DFT results

CrTa2O6 (P42/mnm) was studied in r2SCAN+rVV10, where its atomic volume equals 11 Å³/atom. When CrTa2O6 (P42/mnm) is measured, the volume is 11.64 Å³/atom (diffraction).